With DFT-HSE06, we obtain for rhombohedral Ca3O6Sc2 in R-3c, No. 167 a total magnetic moment per atom of 0.00 μB per atom.
With DFT-r2SCAN, we obtain for monoclinic NbO8Ta2 in C2/m, No. 12 a mean discharge potential against lithium with a lower cut-off of 0.05 V of 0.99 V, a specific capacity for lithium down to 0.05 V of 736 mAh/g and a volume expansion on discharge to 0.05 V vs. Li metal of 68 %.
Calculations on TaPtCu in Pnma with DFT-r2SCAN yield an enthalpy of formation of -0.43 eV per atom.
With DFT-r2SCAN, we obtain for the (10-10) facet of hexagonal C3Cr2GaTi2 in P63/mmc, No. 194 a surface energy per unit area of 2.03 J m⁻².
Calculations on the (11-20) surface of Ba3LaGaIr2O12 in R3m with DFT-r2SCAN yield a surface energy per unit area of 1.19 J m⁻².
With DFT-r2SCAN, we obtain for orthorhombic Au2RaS4Sn in Pban, No. 50 a bulk modulus of 27 GPa.
With DFT-r2SCAN, we obtain for NaNO3 in P4332 a volume of 24.5 Å3/atom. When NaNO3 (R-3c) is measured, the volume is 12.50 Å³/atom (diffraction).
With DFT-HSE06, we obtain for Ba4TiIr2O12 in R-3m a calculated bandgap of 1.83 eV.
With DFT-r2SCAN, we obtain for orthorhombic CrMoTi2 in Cmmm, No. 65 a volume of 15.8 Å3/atom.
Calculations on triclinic Ga3S7 in P-1, No. 2 with r²SCAN+rVV10 yield an enthalpy of formation of -0.59 eV per atom.
With r²SCAN+U, we obtain for tetragonal tungsten monoxide in P42/mmc, No. 131 a total magnetic moment per atom of 0.00 μB per atom.
With DFT-PBEsol, we obtain for orthorhombic CsRb5Te3 in Pnma, No. 62 a volume of 46.8 Å3/atom.
Calculations on In13P11S3 in P3 with DFT-r2SCAN yield a calculated bandgap of 1.29 eV.
Calculations on monoclinic Bi2Cu2Se5 in C2/m, No. 12 with r²SCAN+rVV10 yield a volumetric mass density of 6.90 g/cm³, an energy relative to the most stable decomposition products of 93 meV atom⁻¹, an E_coh per atom of 3.22 eV per atom and a total density of states (TDOS) at E_F of 0.27 per eV per atom.
With DFT-r2SCAN, we obtain for orthorhombic MoNi2Si2 in Pbcm, No. 57 a volume of 12.0 Å3/atom.
Calculations on tetragonal Ge5Nb3 in I4/mcm, No. 140 with DFT-r2SCAN yield an enthalpy of formation of 0.12 eV per atom.